LaTaO4 (space group I41/a)
functional: evGW@r2SCAN
theoretical E_g^dir: 7.934 eV

Au1 K1 Na1 P1 (space group Ama2)
functional: hybrid DFT (HSE06)
theoretical E_g^dir: 1.498 eV
hole effective mass m_h* harmonically averaged over directions: 0.713 m₀

Be4 Se1 Te3 (space group Amm2), +3% biaxial strain in (010), no Poisson relaxation
functional: DFT (r2SCAN)
theoretical E_g^dir: 2.198 eV

CuPS3 (space group P42/mnm), at 2 GPa
functional: hybrid DFT (HSE06)
theoretical E_g^dir: 2.441 eV
experiment: CuPS3 (P42/mnm) at ambient pressure: band gap 2.2 eV (298 K, UV-vis diffuse reflectance)

Ba2 Cu1 F1 O2 (space group R-3m)
functional: DD-r2SCANH
theoretical E_g^dir: 5.015 eV

Ir1 Si1 Ta1 (space group F-43m)
functional: DFT-LDA
theoretical E_g^dir: 1.291 eV

C1 K1 N1 (space group Pmmn)
functional: DD-PBE0
theoretical E_g^dir: 10.25 eV

O2 Zr1 (space group R-3m)
functional: rVV10
theoretical E_g^dir: 3.903 eV
experiment: O2 Zr1 (monoclinic, P21/c): smallest direct gap 5.3 eV (electron energy loss spectroscopy)

ZnTl2Se4 (space group I-42m)
functional: hybrid DFT (HSE06)
theoretical E_g^dir: 0.786 eV

As2 Bi1 H3 Sr3 Zn3 (space group R3), at 5 gigapascals
functional: hybrid DFT (HSE06)
theoretical E_g^dir: 2.034 eV

F1 Ir1 S1 (space group P3m1), at 4 gigapascals
functional: HSE06+D3
theoretical E_g^dir: 3.199 eV

LiCa2NS (space group P4/mmm)
functional: hybrid DFT (HSE06)
theoretical E_g^dir: 2.101 eV
optical transition energy (median): 6.674 eV

Al1 Au1 S2 (space group C2/c), -0.75% (001) biaxial strain
functional: GW (G₀W₀@HSE06)
theoretical E_g^dir: 2.142 eV

Mg1 N2 Zr1 (space group I4_1/amd)
functional: DFT (r2SCAN)
theoretical E_g^dir: 1.010 eV

BaSrH3I (space group C2/m), on the lattice of BaSrH3Br
functional: DFT (PBEsol)
theoretical E_g^dir: 1.969 eV

Na2 Sb1 Te4 Y1 (space group P2/m)
functional: DFT (r2SCAN)
theoretical E_g^dir: 1.475 eV